Computed values

DFT (r2SCAN) run on hexagonal Au₂Nb (P6/mmm), -4.5% biaxial strain in the (11-20) plane finished: cell length a = 4.548 Å, unit-cell parameter c = 2.624 Å, crystallographic density Dx = 16.55 g/cm3, mean nearest-neighbour distance = 2.624 Å, shortest bond length from Au to its first coordination sphere = 2.624 Å, maximum distance from Au to its first-shell neighbors = 3.046 Å [experiment: unstrained Au2Nb (P6/mmm): a = 4.63, c = 2.73 Å (diffraction)]
hybrid DFT (HSE06) run on orthorhombic SnCaSb₂O₈ (Cmmm) finished: calculated minimum direct energy gap = 2.482 eV
MACE-MPA-0 (machine-learned potential) run on orthorhombic NiMn₅Fe₆ (Immm) finished: lowest zone-center optical phonon frequency (negative if imaginary) = 105.6 cm^-1
TPSS run on zinc-blende BeS, +2% biaxial strain in the (001) plane, other dimensions held finished: electron band mass = 0.37 mₑ